LiAlGeO$_{4}$ (space group Imma) by r²SCAN => average volume per atom 9 A^3/atom; vs measured: LiAlGeO4 (R-3): volume = 11.98 Å³/atom (diffraction)
Ge junction formed by driving in Ga from a 60 nm, 2×10²⁰ cm⁻³ doped layer into a background of 1×10¹⁶ cm⁻³ As at 750 °C for 0.2 s by VASP (LDA) => active dopant concentration at the surface 19.8 10¹⁹ cm⁻³
BaSrScAlPo$_{5}$ (space group Cmc2$_{1}$) by HSE => calculated E$_{g}$ (direct) 1.36 eV
WSe$_{2}$ doped to 10^18 cm⁻³ with arsenic and grown at 1000 °C with the anion chemical potential a fraction 0.1 of the way from the anion-poor to the anion-rich limit by VASP (PBEsol with hybrid band edges) (remark: in holes, at the solubility limit) => log10 of the doping limit in cm⁻³ 18.43
KBi$_{2}$Te$_{4}$ (space group R$\bar{3}$m), (10$\bar{1}$4) surface by r²SCAN => γ$_{surf}$ 0.0 J m-2
BaMg$_{2}$Sb$_{2}$ (space group Pnma) by r²SCAN => net magnetic moment μ 0.0 μB/atom
BiTe$_{3}$ (space group C2) by r2SCAN+rVV10 => E$_{exf}$ per unit area 20.4 meV/Å², exfoliation energy per unit area without the van der Waals term 5.5 meV/Å²
Cs$_{2}$Mg$_{2}$W$_{3}$O$_{12}$ (space group P2$_{1}$3) by r2SCAN+rVV10 => calculated E$_{g}$ (direct) 5.37 eV
Rb4TiO4 (space group P-1), interstitial H by the study of a defect in DD-RSH-CAM (on r2SCAN's structures) => DD-RSH-CAM donor transition level below the conduction band minimum 1.78 eV, defect acceptor level above the VBM (DD-RSH-CAM) 4.69 eV, distance of the deepest charge transition level from the closer band edge, calculated with DD-RSH-CAM 1.78 eV
ZrO2: monoclinic ZrO2 with 2 O, 1 Si and 1 H added, and 1 Zr removed, in charge state −1, structure 968a96 by our DFT code (PBEsol) => E − E$_{initial}$ -1.00 eV
Cs2HfCl6 (space group Fm-3m), gap: HSE06 by the Bethe-Salpeter equation (on r2SCAN's bands, from HSE06's gap) => optical gap (first bright exciton, based on the HSE06 fundamental gap) 3.97 eV
WS2, doped with 10^20.55 cm⁻³ Nb, grown at 900 °C with anion share 0.8 by our DFT code (r2SCAN) => log10 of the free hole concentration p in cm⁻³ 20.55, acceptor level above the valence band maximum 0.110 eV, supersaturation of the dopant -0.132 eV
Si7P6S2 (space group P2/m) by r²SCAN => calculated E$_{g}$ (direct) 1.11 eV
MgPt$_{3}$O$_{6}$ (space group Cmmm) by r²SCAN => shear modulus μ 78 GPa, Young modulus 209 GPa
Na$_{4}$Mg$_{3}$Sb$_{2}$O$_{10}$ (space group C2/m) by r²SCAN => net magnetic moment μ 0.0 μB/atom
hydrogen in copper with 500 ppm of titanium at 155°C by PBE with harmonic transition-state theory and trapping => log10 of the effective diffusion coefficient in m² s⁻¹ -10.67
CsMgCl$_{3}$ (space group P6$_{3}$/mmc) by a fit to the RPA's screening (on r2SCAN's bands) => screening wavenumber 1.29 Å⁻¹
Ba$_{2}$Ca$_{2}$Ti$_{2}$O$_{7}$(O$_{2}$) (space group Pc) by r²SCAN => D$_{calc}$ 4.74 g/cc, energy relative to competing phases 47 meV/atom, E$_{coh}$ 5.97 eV atom⁻¹
Ca$_{2}$H$_{3}$Br (space group P$\bar{3}$m1), gap: HSE06 by the Bethe-Salpeter equation (on r2SCAN's bands) => E(first bright exciton) − E(S$_{1}$) 0.000 meV
UTaO5F (space group P21/c) by r2SCAN+rVV10 => average volume per atom 15 A^3/atom
rock-salt NaCl (space group Fm$\bar{3}$m) by DD-RSH-CAM => calculated smallest vertical gap relative to the band gap E$_{g}$, both from DD-RSH-CAM 0.00 eV
silver (100) coated with NiO, then ZnO, then NiO (strained 0.7% in tension) by PBE+U => electronic work function φ 3.64 eV, ΔE$_{ordering}$ 74.1 meV, film stress × thickness -1.46 N/m, W$_{sep}$ 0.506 J m-2
Co$_{2}$BeSi (space group Fm$\bar{3}$m) by a calculation of the electrons' pair interaction (RPA screening on LDA's bands) => screened Coulomb parameter N(E$_{F}$)⟨W⟩_FS 0.27
hexagonal CsCdBr$_{3}$, (10$\bar{1}$0) surface by r2SCAN+rVV10 => ionisation potential from a semi-local functional 6.03 eV, semilocal EA 2.46 eV